Computed values

## Cs₃SO₄F in P-43m, #215, Se_F defect, on 1 of 4 sublattice sites
HSE06 results
calculated widest gap near the Fermi level: 4.320 eV
calculated gap between filled and empty levels: 0.000 eV
net spin moment of the cell: 1 μB

## MgBrAt in C2/m, #12
HSEsol results
calculated smallest direct gap: 3.476 eV

## Ti₄MnCo₅ in P4/mmm, #123
SevenNet-0 (machine-learned potential) results
elastic constant C44: 47.02 GPa
Poisson's ratio (Hill average): 0.398
longitudinal speed of sound in a polycrystal: 4.937 km/s
transverse speed of sound in a polycrystal: 2.032 km/s
elastic Debye temperature: 292.1 K

## Sc₆In₂N(1 1 1) surface in Fm-3m, #225, 5.1 Å thick
r²SCAN results
density of states within about 0.2 eV of the Fermi level: 1.360 states/eV per atom

## Sc6PtSe5 in C2/m, neutral Se vacancy (site 3 of 3), 36-atom cell
HSE06 results
density of states within about 0.4 eV of the Fermi level: 0.346 states/eV per atom

## CdIn11Al12N24 in Amm2
r²SCAN results
lattice constant a: 10.19 Å
lattice constant b: 13.08 Å
lattice constant c: 9.210 Å

## PdNi in C2/m, (001) surface, 13.0 Å film
PBEsol results
surface energy: 2.08 J/m2

## NbMnAu2 in P4/mmm, neutral H interstitial, 32-atom cell
PBEsol results
largest shift of a host atom: 0.119 Å

## RbK2TlCl4 in P2/m, Se substituting for Cl (next to 3 K, 1 Rb and 2 Tl), 1 in 16
r2SCAN+rVV10 results
net spin moment of the cell: 1 μB
largest spin moment on one atom: 0.568 μB

## CaCuCl₄ in I4/mcm, #140
PBEsol results
formation energy: -1.44 eV/atom

## BaAu2Sn2 in P4/nmm, (100) surface, 9.5 Å film
vdW-DF3-opt2 results
work function: 3.92 eV

## CsAgS₃ in C2/c, #15, Br_S defect (6-fold site), on 1 of 24 sublattice sites
r²SCAN results
mean distance from the doped site to its 2 nearest neighbours: 2.515 Å
change in volume per atom: 2.899 %

## HfZr₂Ti₂N₅ in I4mm, #107
PBEsol results
volume: 10.9 Å³/atom

## NbNi₂ in P6₃/mmc, #194
BEEF-vdW results
remark: doubtful: it includes the strain energy of another functional's geometry
formation energy: -0.17 eV/atom

## YIrO₄ in P2₁/c, #14
HSE06 results
remark: doubtful: it includes the strain energy of another functional's geometry
formation energy: -1.85 eV/atom

## Pb₈S₃Se₃Te₂ in Pm, #6, V_Pb⁰ defect (site 3 of 8), supercell size: 32 atoms, reference: pure elements
SevenNet-l3i5 (machine-learned potential) results
formation energy: 1.20 eV

## Ca₂HgBr₆ in C2/m, #12, 2D sheet, N = 4 layers
r2SCAN+D3(BJ) results
electron affinity: 4.97 eV

## D03 Fe₃Si, Zr_Fe defect (next to 4 Fe and 4 Si), on 1 of 24 sublattice sites
PET-OMat-S (machine-learned potential) results
substitution energy: 1.51 eV

## AlSiP₃(0 0 1) surface in Pnma, #62, 9.1 Å thick
HSE06 results
mean distance to the nearest neighbour: 2.236 Å
distance between the film's outermost nuclei: 7.676 Å
shortest distance between two atoms: 2.111 Å

## Pd₂AuCuSn₄, (10-10) slab, approx. thickness 11 Å, Sb instead of the outermost Sn
r²SCAN results
work function: 4.73 eV

## RhCu₂(0001) surface in P-3m1, #164, 18.8 Å thick
BLYP results
remark: doubtful: it includes the strain energy of another functional's geometry
surface energy: 1.02 J/m2

## LaY₃Ni₈ in Cm, #8
r²SCAN results
lattice constant a: 8.778 Å
lattice constant b: 5.068 Å
lattice constant c: 8.782 Å

## In₃Ga₂Al₃As₈ in Cm, #8, Ga_In⁰ defect (site 3 of 3), supercell size: 48 atoms, reference: pure elements
PBEsol results
remark: doubtful: it relaxed to a cell whose proportions differ from the given one's by over 8%
formation energy: -0.36 eV

## A15 Nb₃Al, Ti_Nb defect, on 1 of 24 sublattice sites
r²SCAN results
lattice constant a: 5.178 Å
mean distance from the doped site to its 14 nearest neighbours: 3.010 Å
change in volume per atom: -0.050 %

## IrNi₅(0 1 0) surface in Cm, #8, 6.4 Å thick
PBEsol results
work function: 4.75 eV

## CuInTe2 in I-42d, Ga substituting for Cu, 1 in 8
HSE06 results
calculated widest gap near the Fermi level: 0.403 eV
largest spin moment on one atom: 0.000 μB
experimental value: undoped CuInTe2 (I-42d): band gap 0.95 eV

## La₈Ag₂Al(1 1 0) surface in C2/m, #12, 4.9 Å thick
r2SCAN-L results
work function: 2.85 eV

## Al6P5As in C222, Zn substituting for Al (next to 1 As and 3 P), 1 in 24
r²SCAN results
lattice constant a: 5.516 Å
lattice constant b: 16.52 Å
lattice constant c: 5.506 Å
mean distance from the doped site to its 4 nearest neighbours: 2.389 Å
change in volume per atom: -0.086 %

## CaNiGa6 in P4/mmm, In substituting for Ga (9-fold site), 1 in 24
r²SCAN results
lattice constant a: 4.206 Å
lattice constant c: 8.101 Å
mean distance from the doped site to its 9 nearest neighbours: 2.806 Å
change in volume per atom: 1.523 %

## BaPd₂Ga in P6₃/mmc, #194
PET-OMat-S (machine-learned potential) results
formation energy: -0.68 eV/atom

## Hf₂O in Pnnm, #58, Cl_O defect, on 1 of 8 sublattice sites
mTASK results
density of states within about 0.4 eV of the Fermi level: 0.273 states/eV per atom

## Fe₂Al(1 1 0) surface in I4₁/amd, #141, 7.6 Å thick
HISS results
calculated band gap: 0.00 eV